## trigonal GeCd3Zn2O6 (#156)
LDA results
D(E) averaged from about 0.4 eV below to about 0.4 eV above EF: 0.069 states/eV per atom

## SiGe (P-6m2), at 1.5 GPa
SCAN results
volume: 21.0 Å³ per atom

## magnesium chloride (MgCl2), two-dimensional crystal
r²SCAN results
electron affinity χ: 1.62 eV

## monoclinic CoNiAl2 (#6)
PBEsol results
formation energy: -0.33 eV per atom

## NaLiSe (P4/nmm)
PBEsol results
elastic tensor component C13: 17.26 GPa
elastic tensor component C33: 55.52 GPa
elastic tensor component C44: 19.43 GPa
Poisson's ratio (Voigt–Reuss–Hill average): 0.239
vL (polycrystal): 4.447 km/s
polycrystalline shear wave velocity: 2.605 km/s

## hexagonal ordered Sn0.25Ge0.75 (#187), +1% biaxial strain in the (0001) plane
LDA results
theoretical band gap: 0.00 eV

## tetragonal NbNi4 (#87)
LDA results
D(E) averaged from about 0.2 eV below to about 0.2 eV above EF: 1.091 states/eV per atom

## LiAlSn2P4 (I-4), at 1.5 GPa
PBE results
volumetric strain: -2.529 %

## wurtzite beryllium selenide
GFN1-xTB (tight binding) results
bulk modulus: 89 GPa
experiment: BeSe (F-43m): bulk modulus = 92.2 GPa

## monoclinic B3N2Sb (#12)
r2SCAN+rVV10 results
remark: doubtful: it includes the strain energy of another functional's geometry
formation energy: -0.36 eV per atom

## AlB2-type tantalum diboride, on the lattice of MoB2
r²SCAN results
bulk modulus: 371 GPa
experiment: TaB2 (AlB2-type hexagonal, P6/mmm): bulk modulus = 336.3 GPa (powder, equation of state from high-pressure X-ray diffraction)

## Zn2SSe (P3m1), -1% uniaxial strain along [11-20]
PBE results
⟨ε⊥⟩: 0.278 %

## HfZr2Ti2N5 (R3m), -0.75% biaxial strain in the (0001) plane
PBEsol results
remark: doubtful
E(ε) − E(0): 1.940 meV per atom

## KH2PO3Te (Cm), +2.4% uniaxial strain along [010], other dimensions held
PET-MAD-S 1.6 (machine-learned potential) results
E(ε) − E(0): 1.415 meV per atom
uniaxial stress σ (positive in tension): 1.068 GPa

## tetragonal ordered Hf0.75Zr0.25O2 (#121), +2.4% biaxial strain in the (100) plane
PET-OMAD-S (machine-learned potential) results
E(ε) − E(0): 14.63 meV per atom
mean in-plane stress σ∥ (positive = tensile): 8.371 GPa

## hexagonal ScV3As5 (#189), at 2 GPa
PBEsol results
volumetric strain: -2.742 %